Calculated properties

Q: What does DFT (PBEsol) give for the (110) orthorhombic ZrAuGa surface in Pnma, no. 62 (film thickness 5.2 Å)?
A: The surface formation energy is 1.7 J/m².

Q: What does LAK give for a neutral Ar interstitial in RbMgBiCl6 in P312 (27-atom cell)?
A: The theoretical widest gap in the density of states around EF is 4.367 eV and the theoretical HOMO-LUMO gap is 4.367 eV.

Task: estimate the BEEF-vdW result for a (100) film of Pt2Pd2Sn (about 9 Å thick ({100} on the underlying tetragonal axes), with Ni for the outermost Pd).
Answer: E_vac − EF 5.0 eV

Task: estimate the DFT (r2SCAN) result for the (100) orthorhombic Ba3Sr2Ca surface in Cmmm, no. 65 (film thickness 16.6 Å) (remark: doubtful).
Answer: DOS near EF (about ±0.2 eV) 1.339 states/eV per atom

In experiments on Tl2AlF5 (Cmcm), a = 8.24, b = 10.06, c = 7.46 Å (diffraction, on the paper's own axes).
Task: estimate the hybrid DFT (HSE06) result for Tl2AlF5 in Cmcm.
Answer: unit-cell parameter a 9.003 angstrom, lattice parameter b 9.008 angstrom and c 7.504 angstrom

Task: estimate the PBEsol+D3(BJ) result for the (10-10) surface of CdHgS2 in R-3m (7.1 Å film) (remark: doubtful: it includes the strain energy of another functional's geometry).
Answer: surface formation energy 0.4 J/m²

Task: estimate the DFT (PBEsol) result for a Pd atom occupying a Pt lattice site (Pd_Pt) (site 2 of 2) in tetragonal IrPt4Ni5 in P4/mmm, no. 123 (25% Pd substitution).
Answer: unit-cell parameter a 2.667 angstrom, c 17.79 angstrom, mean distance between the dopant and its 12 nearest neighbours 2.626 angstrom and per-atom volume change ΔV/V0 -0.315 %

Task: estimate the DFT (r2SCAN) result for neutral interstitial Sc (Sc_i) in rhombohedral Sc8N5 in R-3m, no. 166 (52-site supercell).
Answer: maximum host-atom displacement 0.332 angstrom

Task: estimate the DFT (r2SCAN) result for Be substituting for Al in Sr2AlNbO6 in Fm-3m (1 in 4) (remark: doubtful).
Answer: net spin magnetic moment per cell 0.292 μ_B and max. atomic spin moment ms 0.026 μ_B

Q: What does DFT (r2SCAN) give for the (010) orthorhombic Ca2MgSbBi surface in Cmc21, no. 36 (film thickness 8.7 Å)?
A: The CBM depth below vacuum is 2.6 eV.

Q: What does DFT (LDA) give for monoclinic Sb4Se3Te3 in Cm, no. 8 (remark: doubtful: it includes the strain energy of another functional's geometry)?
A: The formation enthalpy is -0.2 eV/atom.

Q: What does DFT (r2SCAN) give for InSeO3F in P-1 (remark: doubtful: it includes the strain energy of another functional's geometry)?
A: The formation enthalpy is -1.6 eV/atom.